First-principles data

Experiment gives CaO (Fm-3m) a highest zone-centre phonon of 311 cm⁻¹. PBEsol gives CaO [P63/mmc] (remark: without LO-TO splitting) a maximum zone-center phonon frequency (no LO-TO splitting) of 522 cm-1. PBEsol predicts that monoclinic Pd5Sn [C2/m, No. 12] (+3% (010) biaxial strain) (remark: without LO-TO splitting) has a maximum zone-center phonon frequency (no LO-TO splitting) of 206 cm-1. PET-MAD-S 1.6 (machine-learned potential) gives hexagonal Ge3C [P6_3mc, No. 186] (remark: without LO-TO splitting) a maximum zone-center phonon frequency (no LO-TO splitting) of 638 cm-1. HISS gives tetragonal Ta3Li2 [I4/mmm, No. 139] (remark: without LO-TO splitting) a maximum zone-center phonon frequency (no LO-TO splitting) of 416 cm-1. Experimentally, unstrained CsAuF6 (R-3) has a highest zone-centre phonon of 640 cm⁻¹ (powder, infrared absorption). HSE06 gives rhombohedral CsAuF6 [R-3m, No. 166] (-1% (0001) biaxial strain) (remark: without LO-TO splitting) a maximum zone-center phonon frequency (no LO-TO splitting) of 642 cm-1. HSE06 predicts that trigonal SrAg2Se2 [P-3m1, No. 164] (remark: without LO-TO splitting) has a maximum zone-center phonon frequency (no LO-TO splitting) of 160 cm-1. MACE-MPA-0 (machine-learned potential) predicts that BaSrNi2Ru2Ge4 [C222] (on the lattice of BaCaNi2Ru2Ge4) (remark: without LO-TO splitting) has a maximum zone-center phonon frequency (no LO-TO splitting) of 243 cm-1. MACE-MPA-0 (machine-learned potential) predicts that cubic perovskite BaNbO3 [Pm-3m] (remark: without LO-TO splitting) has a maximum zone-center phonon frequency (no LO-TO splitting) of 447 cm-1. SevenNet-l3i5 (machine-learned potential) gives tetragonal V4Cr [I4/m, No. 87] (remark: without LO-TO splitting) a maximum zone-center phonon frequency (no LO-TO splitting) of 254 cm-1. HSE06 predicts that monoclinic CaSb2S3O [Cm, No. 8] (remark: without LO-TO splitting) has a maximum zone-center phonon frequency (no LO-TO splitting) of 584 cm-1. optB88-vdW predicts that Cs2NaCaF6 [Fm-3m] (at 6 GPa) (remark: without LO-TO splitting) has a maximum zone-center phonon frequency (no LO-TO splitting) of 468 cm-1. MACE-MPA-0+D3(BJ) (machine-learned potential) predicts that trigonal BaZrAs2O8 [P-3, No. 147] (remark: without LO-TO splitting) has a maximum zone-center phonon frequency (no LO-TO splitting) of 893 cm-1. SevenNet-0 (machine-learned potential) predicts that orthorhombic KHfF5 [Immm, No. 71] (remark: without LO-TO splitting) has a maximum zone-center phonon frequency (no LO-TO splitting) of 576 cm-1. r2SCAN gives tetragonal ordered In0.5Ga0.25Al0.25As [P-4m2, No. 115] (constrained to the In2GaAlSb4 lattice) (remark: without LO-TO splitting) a maximum zone-center phonon frequency (no LO-TO splitting) of 284 cm-1. r2SCAN predicts that B19 WIr (-2.25% equibiaxial strain in (010), other strain components zero) (remark: without LO-TO splitting) has a maximum zone-center phonon frequency (no LO-TO splitting) of 213 cm-1. r2SCAN gives tetragonal NbTiGe [I4/mmm, No. 139] (constrained to the HfTiGe lattice) (remark: without LO-TO splitting) a maximum zone-center phonon frequency (no LO-TO splitting) of 343 cm-1.